Compound	Space group	System	measured	Functional	Remark	Result
lithium gallate	P4₁2₁2	-	LiGaO2 (Pna21): volume = 10.75 Å³/atom (diffraction)	SevenNet-0+D3(BJ) (machine-learned potential)	-	volume 11.3 A^3/atom
IrO2	Pa-3	-1% biaxial strain in the (111) plane	-	PBEsol	-	strain energy 3.732 meV/atom; average in-plane normal stress (+ tensile, − compressive) -6.361 GPa
In₂GaAlS₆	R3	75% unlike-species pairs, R3 ordering	-	r2SCAN+rVV10	-	calculated band gap 1.57 eV
Na6S5O	P31m	-0.5% biaxial strain in the (0001) plane	-	HSE06@PBE	-	calculated minimum direct band gap 2.532 eV
RuFe₂Pt	P4/mmm	+1.6% strain applied along the [110] axis	-	PBEsol	-	mean transverse normal strain -0.406 %
CoNbSe₄	P-6m2	-	-	rev-vdW-DF2	-	DOS within ~0.2 eV of E_F 0.773 states/eV per atom
TaNb₃N₄	Pmm2	+1.5% (001) biaxial strain	-	PBEsol	without LO-TO splitting	maximum zone-center phonon frequency (no LO-TO splitting) 584 cm⁻¹
BiSbS₃	-	2D sheet, +2.4% in-plane biaxial strain	-	PET-OMat-S (machine-learned potential)	-	strain energy 8.089 meV/atom; avg. in-plane σ_2D (tension > 0) 1.864 N/m
In₂NP	R3m	-1% (0001) biaxial strain	-	PBE	-	strain energy 2.149 meV/atom; average in-plane normal stress (+ tensile, − compressive) -1.538 GPa
MnAl2B6	R-3m	-	-	PBE	-	mass per unit volume 3.960 g/cc; nearest-neighbor distance averaged over all atoms 1.913 Å; cell length a 5.141 Å; c lattice constant 9.551 Å; average Mn-site bond length (12 nearest neighbors) 2.337 Å
In₂AsSb	P-4m2	-	-	r2SCAN	-	volume 31.8 A^3/atom
zinc-blende SnGe	-	-	-	LDA	doubtful: it includes the strain energy of another functional's geometry	ΔE_f 0.03 eV atom⁻¹